In the lab, unstrained MgMoN2 (P63/mmc) shows a volume of 9.68 Å³/atom (298 K, diffraction). We ran r2SCAN on layered hexagonal MgMoN2 (+2.4% biaxial strain in the (11-20) plane) and found that its average volume per atom is 10 Å³ per atom.

We ran PBEsol on MoPt2Ni2 in C2/m, #12 and found that its enthalpy of formation is -0.2 eV/atom.

We ran DD-PBE0 on LaHBrI in P63mc, #186 and found that its calculated min. direct gap is 5.006 eV.

When Y2CF2 in P-3m1, #164 is calculated with r2SCAN, the enthalpy of formation is -2.7 eV/atom.

We ran PBEsol on Sn3Ge4C in P3m1, #156 (+1% uniaxial strain along [0001]) and found that its calculated E_gap is 0.0 eV.

When Hf2Zr2C in P-3m1, #164 is calculated with HSE12s, the elastic stiffness c33 is 237.8 GPa, the elastic stiffness c44 is 59.06 GPa, the Poisson's ratio (Voigt–Reuss–Hill average) is 0.238, the speed of sound (longitudinal, polycrystalline) is 4.895 km s⁻¹, the shear sound speed (polycrystalline) is 2.871 km s⁻¹ and the Debye temperature from elastic constants is 353.0 K.

We ran HSE06 on Sn4GeSe6 in C2/m, #12 and found that its D(E) averaged from about 0.4 eV below to about 0.4 eV above EF is 0.321 states/eV per atom and its mixing enthalpy with respect to C2/m Sn5Se6 and C2/m Ge5Se6 is 3.318 meV/atom.

We ran HSE06 on NbMoCN in R3m, #160 (on the lattice of NbZrCN) and found that its calculated E_gap is 0.0 eV.

We ran r2SCAN+D3(BJ) on SnPt3Se8 in C2/m, #12 and found that its average volume per atom is 23 Å³ per atom.

When Zn2Ge3O8 in C2/m is calculated with PBEsol (remark: doubtful), the hole effective mass mh* harmonically averaged over directions is 1.587 m0.

We ran PBEsol on InB4PSb2As2 in P1, #1 and found that its bulk modulus K is 104 GPa.

We ran AM05+SOC on MnPt7 in Fm-3m (remark: not the ground state) and found that its D(E) averaged from about 0.2 eV below to about 0.2 eV above EF is 1.208 states/eV per atom, its largest on-site spin moment is 3.874 μ_B and its largest absolute orbital contribution to an atom's magnetic moment is 0.040 μ_B.

We ran HSE06 on Ag4Cd2InGa in Cmmm, #65 and found that its average volume per atom is 19 Å³ per atom.

We ran PBEsol on Ca4Se3Te in I4/mmm, #139 and found that its average volume per atom is 27 Å³ per atom.

We ran r2SCAN on NaLiCd3O4 in Cm and found that its enthalpy of formation is -1.4 eV/atom.

We ran AM05 on SnSiGe2 in R3m, #160 (-1.5% biaxial strain in the (0001) plane) and found that its average volume per atom is 25 Å³ per atom.

We ran PBEsol on KAuS2 in P4/mbm and found that its calculated E_gap is 1.0 eV.

We ran TPSS on LiHfPdGa in F-43m, #216 and found that its average volume per atom is 15 Å³ per atom.

We ran PET-OMat-S (machine-learned potential) on KBaAs in P63/mmc, #194 (remark: without LO-TO splitting) and found that its maximum zone-center phonon frequency (no LO-TO splitting) is 143 cm-1.

We ran PET-OMat-S (machine-learned potential) on MgSc2SnN4 in I-42m, #121 and found that its bulk modulus K is 124 GPa.

When MgZn6Se5Te2 in R3m is calculated with vdW-DF-cx, the enthalpy of formation is -0.6 eV/atom.

We ran GAM on CrB-type scandium monosilicide (-2% uniaxial strain along [010]) and found that its average volume per atom is 16 Å³ per atom.

We ran PBEsol on Pb5Se4Te in C2/m, #12 and found that its calculated E_gap is 0.3 eV.

When Hg4ZnSSe4 in R3m, #160 is calculated with PBE0, the calculated min. direct gap is 0.715 eV.